{"compound": "V₂Pd", "space_group": "Fmmm, No. 69", "method": "r2SCAN", "a-axis lattice constant [Å]": 4.299, "lattice constant b [Å]": 4.302, "c [Å]": 9.046, "ρ [g/cm^3]": 8.268, "mean nearest-neighbour distance [Å]": 2.566, "average bond length from V to its 14 closest atoms [Å]": 2.792}
{"compound": "MgBiS2Br", "system": "(100) film, about 13 Å thick (on the ordered crystal's own axes)", "method": "PBEsol", "a-axis lattice constant [Å]": 3.906, "lattice constant b [Å]": 9.450, "mean nearest-neighbour distance [Å]": 2.548, "out-of-plane distance between the outermost atoms [Å]": 10.93}
{"compound": "CoAu₂In₂", "space_group": "P3m1, No. 156", "system": "substitutional Ga impurity at the Au site (11-fold site), 1 in 12", "method": "r2SCAN", "a-axis lattice constant [Å]": 4.473, "c [Å]": 5.617, "average distance from the dopant site to its 11 nearest neighbors [Å]": 2.846, "per-atom volume change ΔV/V_0 [%]": 1.077}
{"compound": "BaSrAl₂", "space_group": "Cmcm, No. 63", "method": "r2SCAN", "a-axis lattice constant [Å]": 4.560, "lattice constant b [Å]": 17.88, "c [Å]": 7.845, "ρ [g/cm^3]": 2.896, "mean nearest-neighbour distance [Å]": 3.070, "shortest interatomic contact [Å]": 2.618}
{"compound": "La2Ni4InGa3", "space_group": "P-4m2", "method": "r2SCAN", "a-axis lattice constant [Å]": 4.310, "c [Å]": 9.741}
{"compound": "V3RhAu", "space_group": "I4mm", "method": "r2SCAN", "a-axis lattice constant [Å]": 3.035, "c [Å]": 15.42}
{"compound": "GaAl₄As₂Sb₃", "space_group": "I4̄m2, No. 119", "system": "substitutional Cd impurity at the Ga site, 1 in 5", "method": "r2SCAN", "a-axis lattice constant [Å]": 4.238, "c [Å]": 29.94, "average distance from the dopant site to its 4 nearest neighbors [Å]": 2.660, "per-atom volume change ΔV/V_0 [%]": 0.654}
{"compound": "anatase TiO2", "space_group": "I41/amd", "system": "Ge substituting for Ti, 1 in 18", "method": "HSE06", "a-axis lattice constant [Å]": 3.754, "c [Å]": 9.584, "average distance from the dopant site to its 6 nearest neighbors [Å]": 1.894, "per-atom volume change ΔV/V_0 [%]": -0.375}
{"compound": "Sc₄GeO₈", "space_group": "C2/m, No. 12", "method": "HSE06", "a-axis lattice constant [Å]": 12.16, "lattice constant b [Å]": 3.090, "c [Å]": 9.902, "ρ [g/cm^3]": 4.076, "mean nearest-neighbour distance [Å]": 1.965, "cell angle beta (conventional cell) [deg]": 123.6}
{"compound": "YbHCl", "space_group": "P4/nmm", "method": "HSE06", "a-axis lattice constant [Å]": 3.844, "c [Å]": 6.925, "ρ [g/cm^3]": 6.800, "mean nearest-neighbour distance [Å]": 2.533, "average bond length from Cl to its 13 closest atoms [Å]": 3.152, "observed": "a = 3.856, c = 6.806 Å (PbFCl type (matlockite), single crystal, single-crystal X-ray diffraction), density = 6.875 g/cm³ (PbFCl type (matlockite), single crystal, X-ray density, single-crystal X-ray diffraction)"}
{"compound": "RuPtNi₂Al₄", "space_group": "P4/mmm, No. 123", "system": "substitutional Cu impurity at the Pt site, 1 in 4", "method": "r2SCAN", "a-axis lattice constant [Å]": 4.156, "c [Å]": 5.850, "average distance from the dopant site to its 8 nearest neighbors [Å]": 2.555, "per-atom volume change ΔV/V_0 [%]": -0.602}
{"compound": "HfPt₂Si₂", "space_group": "I4/mmm, No. 139", "method": "r2SCAN", "a-axis lattice constant [Å]": 4.002, "c [Å]": 9.942}
{"compound": "In₂GaAs₃", "space_group": "I4̄m2, No. 119", "system": "substitutional Cd impurity at the In site, 10% Cd", "method": "r2SCAN", "a-axis lattice constant [Å]": 4.204, "c [Å]": 17.97, "average distance from the dopant site to its 4 nearest neighbors [Å]": 2.618, "per-atom volume change ΔV/V_0 [%]": -0.198}
{"compound": "Mg2CuGaSe4", "space_group": "I-42m", "system": "As substituting for Se, 1 in 20", "method": "r2SCAN", "a-axis lattice constant [Å]": 5.787, "c [Å]": 11.50, "average distance from the dopant site to its 4 nearest neighbors [Å]": 2.480, "per-atom volume change ΔV/V_0 [%]": 0.241}
{"compound": "L12 Ni₃Sn", "space_group": "Pm3̄m, No. 221", "system": "substitutional Rh impurity at the Sn site, 1 in 8", "method": "PBEsol", "a-axis lattice constant [Å]": 3.663, "average distance from the dopant site to its 12 nearest neighbors [Å]": 2.543, "per-atom volume change ΔV/V_0 [%]": -1.165}
{"compound": "FrKCl₂", "space_group": "R3̄m, No. 166", "method": "r2SCAN", "a-axis lattice constant [Å]": 4.700, "c [Å]": 23.75}
{"compound": "SnSi₇", "space_group": "P2₁/m, No. 11", "method": "r2SCAN", "a-axis lattice constant [Å]": 6.857, "lattice constant b [Å]": 3.902, "c [Å]": 13.15}
{"compound": "In₄Ga₂PAs₅", "space_group": "Pm, No. 6", "method": "r2SCAN", "a-axis lattice constant [Å]": 7.271, "lattice constant b [Å]": 4.187, "c [Å]": 10.27}
{"compound": "Pt₄SSe₅Te₂", "space_group": "P3m1, No. 156", "system": "substitutional As impurity at the Te site (site 1 of 2), 1 in 6", "method": "r²SCAN+D3(BJ)", "a-axis lattice constant [Å]": 3.788, "c [Å]": 20.24, "average distance from the dopant site to its 3 nearest neighbors [Å]": 2.479, "per-atom volume change ΔV/V_0 [%]": -1.396}
{"compound": "Fe3Pt", "space_group": "P63/mmc", "method": "r2SCAN", "a-axis lattice constant [Å]": 5.223, "c [Å]": 8.884, "ρ [g/cm^3]": 11.48, "mean nearest-neighbour distance [Å]": 2.608, "shortest interatomic contact [Å]": 2.602}
{"compound": "KRhO2", "space_group": "R-3m", "system": "N substituting for O, 7.14% N", "method": "HSE06", "a-axis lattice constant [Å]": 3.177, "c [Å]": 17.27, "average distance from the dopant site to its 3 nearest neighbors [Å]": 1.964, "per-atom volume change ΔV/V_0 [%]": 0.405}
{"compound": "SnGe₃SeTe₃", "space_group": "Cm, No. 8", "method": "HSE06", "a-axis lattice constant [Å]": 14.13, "lattice constant b [Å]": 4.191, "c [Å]": 7.709}
{"compound": "Cd₂HgZn₅S₈", "space_group": "P1, No. 1", "method": "r2SCAN", "a-axis lattice constant [Å]": 3.919, "lattice constant b [Å]": 7.586, "c [Å]": 12.28}
{"compound": "Mg2HfIn", "space_group": "P4/mmm", "system": "W substituting for Hf, 1 in 8", "method": "r2SCAN", "a-axis lattice constant [Å]": 4.304, "c [Å]": 4.462, "average distance from the dopant site to its 12 nearest neighbors [Å]": 3.015, "per-atom volume change ΔV/V_0 [%]": -1.763}
{"compound": "ZrRhZnIn", "space_group": "F4̄3m, No. 216", "system": "substitutional W impurity at the Zr site, 1 in 8", "method": "r2SCAN", "a-axis lattice constant [Å]": 6.493, "average distance from the dopant site to its 8 nearest neighbors [Å]": 2.651, "per-atom volume change ΔV/V_0 [%]": -0.668}
{"compound": "MoPt₂", "space_group": "Immm, No. 71", "method": "r2SCAN", "a-axis lattice constant [Å]": 2.760, "lattice constant b [Å]": 3.955, "c [Å]": 8.305, "ρ [g/cm^3]": 17.81, "mean nearest-neighbour distance [Å]": 2.729, "shortest interatomic contact [Å]": 2.714, "observed": "a = 2.765, b = 3.938, c = 8.296 Å (diffraction, on the paper's own axes)"}
{"compound": "Mg₂YCu₂Ge₂", "space_group": "R3̄m, No. 166", "system": "substitutional Sb impurity at the Ge site, 1 in 8", "method": "r2SCAN", "a-axis lattice constant [Å]": 4.239, "c [Å]": 24.46, "average distance from the dopant site to its 3 nearest neighbors [Å]": 2.550, "per-atom volume change ΔV/V_0 [%]": 1.767}
{"compound": "Sn₅STe₄", "space_group": "R3̄m, No. 166", "method": "PBEsol", "a-axis lattice constant [Å]": 4.374, "c [Å]": 53.23, "ρ [g/cm^3]": 6.416, "mean nearest-neighbour distance [Å]": 3.067, "shortest interatomic contact [Å]": 2.915}
{"compound": "LaRhSi", "space_group": "P2₁3, No. 198", "method": "r2SCAN", "a-axis lattice constant [Å]": 6.393}
{"compound": "FeIr₄", "space_group": "C2/m, No. 12", "method": "r2SCAN", "a-axis lattice constant [Å]": 8.495, "lattice constant b [Å]": 3.830, "c [Å]": 6.013}
{"compound": "Ta2MoN3", "space_group": "P-6m2", "method": "r2SCAN", "a-axis lattice constant [Å]": 2.923, "c [Å]": 8.564}
{"compound": "LaAuIn₃", "space_group": "Fmm2, No. 42", "method": "PBEsol", "a-axis lattice constant [Å]": 6.400, "lattice constant b [Å]": 6.398, "c [Å]": 12.09, "ρ [g/cm^3]": 9.132, "mean nearest-neighbour distance [Å]": 2.836, "average bond length from Au to its 5 closest atoms [Å]": 2.727}